{"compound": "C5MoSi3Ta", "space_group": "R3m", "method": "SevenNet-l3i5 (machine-learned potential)", "remark": "without LO-TO splitting", "top zone-centre optical mode [1/cm]": 832}
{"compound": "CoGaRuZr", "space_group": "F-43m", "method": "optPBE-vdW", "density of states within about 0.2 eV of the Fermi energy [states/eV per atom]": 0.161, "mean magnitude of the group velocity on the Fermi surface [10⁵ m/s]": 3.318, "Voigt–Reuss–Hill shear modulus [GPa]": 79.56, "Hill-averaged Young's modulus [GPa]": 207.7, "C11 [GPa]": 281.5, "C12 [GPa]": 125.5}
{"compound": "CoNb", "space_group": "R-3m", "method": "r2SCAN meta-GGA", "E_form [eV per atom]": 0.29}
{"compound": "I5In4Na", "space_group": "R-3m", "method": "PET-OMat-S (machine-learned potential)", "volume per atom [A^3/atom]": 42.0}
{"compound": "AsCrMn", "space_group": "P4/nmm", "method": "DFT (PBEsol)", "remark": "doubtful", "volume per atom [A^3/atom]": 13.0}
{"compound": "NbZr", "space_group": "Pmm2", "system": "on the lattice of TaNb", "method": "DFT (PBEsol)", "density of states within about 0.2 eV of the Fermi energy [states/eV per atom]": 1.582}
{"compound": "YIrGe2", "space_group": "Cmcm", "method": "DFT (PBEsol)", "compression modulus [GPa]": 122}
{"compound": "CaO6SnTi2", "space_group": "P4mm", "method": "r2SCAN meta-GGA", "remark": "doubtful", "average distance from each atom to its closest neighbor [angstrom]": 1.953, "length of lattice vector c [angstrom]": 8.911}
{"compound": "As3Ga8Sb5", "space_group": "P3m1", "system": "+2.25% shear strain between [11-20] and [1-100]", "method": "r2SCAN meta-GGA", "strain energy E_s [meV per atom]": 1.622, "τ_shear [GPa]": 0.862}
{"compound": "Bi2STe2", "space_group": "P2/m", "method": "BEEF-vdW", "E_form [eV per atom]": -0.27}
{"compound": "CoCu5In4", "space_group": "P3m1", "system": "on the lattice of CoAg4Cu5", "method": "DFT-LDA", "net spin moment [μ_B/atom]": 0.00}
{"compound": "Ag9Zn", "space_group": "Pmmm", "method": "DFT (PBEsol)", "compression modulus [GPa]": 118}
{"compound": "Rb2CaSn2Se4", "space_group": "C2/m", "method": "r2SCAN meta-GGA", "volume per atom [A^3/atom]": 32.2}
{"compound": "ferroselite (FeSe2)", "measured": "volume = 16.52 Å³/atom (198 K, diffraction)", "method": "r2SCAN meta-GGA", "volume per atom [A^3/atom]": 16.4}
{"compound": "MgRhRuZr", "space_group": "P-42m", "method": "r2SCAN meta-GGA", "unit-cell edge length a [angstrom]": 6.389, "length of lattice vector c [angstrom]": 6.301, "ρ [g/cm3]": 8.253, "average distance from each atom to its closest neighbor [angstrom]": 2.740}
{"compound": "HfSe2Te2Zr", "space_group": "P2/m", "system": "+1.5% uniaxial strain along [100]", "method": "r2SCAN+rVV10", "unit-cell edge length a [angstrom]": 6.690, "lattice constant b [angstrom]": 3.866, "length of lattice vector c [angstrom]": 6.683, "ρ [g/cm3]": 6.572, "average distance from each atom to its closest neighbor [angstrom]": 2.745, "d_min(Zr–first shell) [angstrom]": 2.701}
{"compound": "Li2PbS2Se2Sn", "space_group": "P2", "method": "PET-OMat-S (machine-learned potential)", "remark": "doubtful", "volume per atom [A^3/atom]": 24.7}
{"compound": "AsIn6Sb5", "space_group": "Pmmm", "method": "v2-sregTM", "calculated bandgap energy [eV]": 0.00}
{"compound": "In2AlF6", "space_group": "C2/m", "method": "DFT (PBEsol)", "remark": "without LO-TO splitting", "top zone-centre optical mode [1/cm]": 608}
{"compound": "SrSb4O6Br2", "space_group": "I4/mmm", "system": "-1.5% biaxial strain in the (001) plane", "method": "HSE06+D3", "calculated E_g^dir [eV]": 1.734, "strain energy E_s [meV per atom]": 5.241, "mean in-plane stress σ_∥ (positive = tensile) [GPa]": -3.097}
{"compound": "Pt3V2", "space_group": "Cmcm", "method": "HSE03", "calculated bandgap energy [eV]": 0.00}
{"compound": "CdF6Pb", "space_group": "R-3", "system": "at 6 GPa", "method": "G0W0+BSE", "exciton binding energy (lowest direct state) [eV]": 1.136, "589 nm refractive index with excitonic contributions included": 1.661}
{"compound": "AgO6Sr2W", "space_group": "C2/m", "system": "+2.4% uniaxial strain along [001]", "method": "DFT (PBEsol)", "volume per atom [A^3/atom]": 13.6}
{"compound": "Cu2Ni3Sn2", "space_group": "C2/m", "system": "at 3 GPa", "method": "DFT (PBEsol)", "density of states within about 0.2 eV of the Fermi energy [states/eV per atom]": 0.589}